Q: What does DFT-HSE06 give for trigonal In₂AlAs₃ (P3m1)?
A: The calculated minimum direct band gap is 0.993 eV.

Task: estimate the DFT-PBEsol result for cubic Ba₂InPO₆ (Fm3̄m).
Answer: lowest Γ-point phonon frequency excluding acoustic modes (imaginary reported as negative) 139.0 cm^-1 and ne − no 0.000

When unstrained ZrSe2 (P-3m1) is measured, the smallest direct gap is 1.61 eV.
Task: estimate the HSEsol result for rhombohedral ZrSe₂ (R3̄m) ((0001) in-plane biaxial strain of +1.5%, no out-of-plane cell relaxation).
Answer: calculated minimum direct band gap 1.839 eV

Task: estimate the DFT-PBEsol result for PtAlSi (F-43m) (on the lattice of PtGaSi).
Answer: ρ(300 K) 11.2 μΩ cm

Q: What does HISS give for cubic LaCu₄Pd (F4̄3m)?
A: The average volume per atom is 15.8 Å³ per atom.

Q: What does DFT (LDA) give for monoclinic TiCuGa₂ (C2/m)?
A: The density of states within about 0.4 eV of the Fermi energy is 0.429 states/eV per atom.

Q: What does DFT-r2SCAN give for BeAu2SiTe4 (I-4)?
A: The formation energy per atom is -0.12 eV per atom.

Task: estimate the PBEsol+DMFT result for hexagonal Ta₄Ti₃ (P6/mmm).
Answer: largest persistent d-electron local moment in the paramagnet 0.227 μB, highest instantaneous on-site magnetic moment of the d electrons 1.633 μB and effective mass enhancement 1.107

Task: estimate the DFT-PBEsol result for monoclinic Sn₅CdS₆ (C2/m).
Answer: formation energy per atom -0.47 eV per atom

Task: estimate the DFT-PBEsol result for cubic ordered Zr₀.₇₅Ti₀.₂₅O₂ (P4̄3m) ((001) biaxial strain, ε = +0.8%).
Answer: lowest Γ-point phonon frequency excluding acoustic modes (imaginary reported as negative) 132.2 cm^-1, one-third of the trace of the high-frequency dielectric tensor 5.851, long-wavelength index of refraction (isotropic average) 2.419 and ne − no 0.001

Q: What does r²SCAN-L give for ScNiCuZn (F-43m)?
A: The formation energy per atom is -0.31 eV per atom.

Q: What does B3LYP give for monoclinic SnZrSi₂O₇ (C2) (cell parameters taken from SnZrGe₂O₇)?
A: The calculated minimum direct band gap is 4.670 eV.